compound	symmetry	system	theory	remark	result	observed
TaNb4N5	R-3m, no. 166	-	PBE	doubtful: it includes the strain energy of another functional's geometry	enthalpy of formation -0.97 eV atom⁻¹	-
ScCuS2	P3m1	at 6 GPa	GW (G0W0@LDA)	-	theoretical electronic band gap 1.79 eV	ScCuS2 (P3m1) at ambient pressure: band gap 1.8 eV (optical absorption)
InAl5P6	P31m	-	MACE-MPA-0+D3(BJ) (machine-learned potential)	-	enthalpy of formation -0.50 eV atom⁻¹	-
Ta3Nb3CN5	Cm, no. 8	-	MACE-MPA-0 (machine-learned potential)	without LO-TO splitting	ω_max(Γ) 634 cm⁻¹	-